First-principles data

HSE06 run on SrPb2F6 in Immm, orthorhombic finished: calculated band gap = 5.87 eV
TM run on Hg2ZnTe3 in I-4m2 (remark: doubtful: it includes the strain energy of another functional's geometry) finished: formation energy = -0.15 eV/atom
mTASK run on La8Ir3 in R-3, rhombohedral finished: density of states within about 0.4 eV of the Fermi level = 0.819 states/eV per atom
PBEsol run on Cr3Si-type trimolybdenum silicide, Rh-for-Si substitution (Rh_Si), substitution level 1/8 finished: density of states within about 0.4 eV of the Fermi level = 0.527 states/eV per atom
HSE06 run on Mg2PdAu8 in C2/m, monoclinic, (110) surface plane, d_slab = 3.9 Å (remark: doubtful: it includes the strain energy of another functional's geometry) finished: surface energy = 1.12 J/m2
LDA run on Zr2Ru3PdSi3 in Amm2, orthorhombic, (010) surface plane, d_slab = 21.7 Å finished: density of states within about 0.2 eV of the Fermi level = 0.588 states/eV per atom
PBEsol run on Ni8Si in I4/mmm, tetragonal, neutral Si antisite on the Ni site (Si_Ni) (next to 10 Ni and 2 Si), supercell of 27 atoms, under nickel-rich conditions finished: formation energy = 0.34 eV
HSE06 run on MgTi2C in P63/mmc, (11-20) surface, 7.7 Å film (remark: doubtful: it includes the strain energy of another functional's geometry) finished: surface energy = 2.18 J/m2
HSE06 run on Cs2GeBr6 in Fm-3m, (110) surface, 15.1 Å film finished: ionization potential = 7.15 eV
optB86b-vdW run on Zr8Ge2C3N3 in P-3m1, trigonal finished: density of states within about 0.4 eV of the Fermi level = 0.308 states/eV per atom
PBEsol run on Lu2TlF7 in Cmmm finished: calculated smallest direct gap = 5.312 eV
HISS run on MnGaSn, (001)-oriented film, about 12 Å thick, with indium in place of the outermost tin finished: calculated band gap = 0.00 eV
r2SCAN run on La2Hf3O9 in I23, cubic, neutral O-site vacancy (V_O) (site 2 of 2), calculated in a cell of 28 atoms finished: calculated widest gap near the Fermi level = 2.643 eV, calculated gap between filled and empty levels = 0.575 eV
r2SCAN run on Rb2MgCdF6 in P4/mmm, tetragonal finished: lattice constant a = 5.962 Å, lattice constant c = 4.282 Å
N12 run on Cd4HgO5 in I4/m, tetragonal, (001) surface plane, d_slab = 9.4 Å (remark: doubtful: the average over energy may be far from the value at the Fermi level itself, and can even change the other way) finished: density of states within about 0.2 eV of the Fermi level = 0.323 states/eV per atom
r²SCAN+D3(BJ) run on HfVSe3Te in Cm, monoclinic, two-dimensional structure, 2L (remark: doubtful) finished: work function = 5.47 eV
HSE06 run on disodium acetylide in Immm, orthorhombic, Mg-for-Na substitution (Mg_Na), substitution level 1/16 (remark: doubtful: it includes the strain energy of another functional's geometry) finished: substitution energy = 1.37 eV
HSE06 run on Ba2LaTaO6 in C2/m, monoclinic, vanadium-for-Ta substitution, substitution level 1/4 finished: calculated widest gap near the Fermi level = 3.527 eV, calculated gap between filled and empty levels = 3.527 eV
HSE06 run on SnAl2O4 in Ama2, orthorhombic finished: calculated widest gap near the Fermi level = 4.668 eV, calculated gap between filled and empty levels = 4.668 eV
r2SCAN run on Hf2CoCuGe2 in P3m1, (11-20) surface, 4.1 Å film finished: mean distance to the nearest neighbour = 2.533 Å, distance between the film's outermost nuclei = 2.761 Å, shortest distance between two atoms = 2.496 Å
PBEsol run on sodium yttrium diphosphate in P2_1, monoclinic, Zn-for-Na substitution (Zn_Na), substitution level 1/4 finished: net spin moment of the cell = 1 μB, largest spin moment on one atom = 0.291 μB
r²SCAN+SOC run on Zr3NbBi in C2/m (remark: doubtful: it includes the strain energy of another functional's geometry) finished: formation energy = -0.16 eV/atom
LDA run on CaAlAsO in P6_3mc, hexagonal, neutral native Al interstitial (Al_i), calculated in a cell of 32 atoms (remark: doubtful) finished: net spin moment of the cell = 0.418 μB, largest spin moment on one atom = 0.092 μB
r2SCAN run on TiCoNi2 in P4/mmm, tetragonal, Zn-for-Ni substitution (Zn_Ni), substitution level 1/16 (remark: doubtful) finished: substitution energy = 0.49 eV
PBEsol run on Sc3Hf2ZrN6 in C2/m, monoclinic, Bi-for-Sc substitution (Bi_Sc) (site 2 of 2), substitution level 1/12 finished: density of states within about 0.4 eV of the Fermi level = 0.235 states/eV per atom
r2SCAN run on MgCdZnTe3 in Imm2, orthorhombic, (010) surface plane, d_slab = 8.9 Å finished: ionization potential = 5.69 eV
r2SCAN run on La2MoO6 in I4_1/acd, tetragonal, P-for-O substitution (P_O) (4-fold site), substitution level 1/24 finished: lattice constant c = 32.49 Å, mean distance from the doped site to its 4 nearest neighbours = 2.559 Å, change in volume per atom = 2.267 %
r²SCAN+rVV10 run on Pt3Al in Pm-3m finished: formation energy = -0.71 eV/atom [expt.: Pt3Al (P4/mbm): formation enthalpy = -280 kJ/mol (quoted from the de Boer 1988 and Pretorius 1991 compilations)]
r2SCAN run on Y3Fe2B2N3 in I4/mmm, tetragonal, (100) surface plane, d_slab = 6.8 Å finished: calculated band gap = 0.00 eV
HSEsol run on La8Al2Ge in C2/m, monoclinic, (010) surface plane, d_slab = 7.8 Å finished: calculated band gap = 0.00 eV
r2SCAN run on Ag8In in I4/mmm, tetragonal, (100) surface plane, d_slab = 13.0 Å (remark: doubtful) finished: work function = 4.12 eV
HSE06 run on Hf2IrAl3 in R-3m, rhombohedral, neutral Hf antisite on the Ir site (Hf_Ir), 24 atoms per supercell, pure elements as reference (remark: doubtful: it includes the strain energy of another functional's geometry) finished: formation energy = 3.27 eV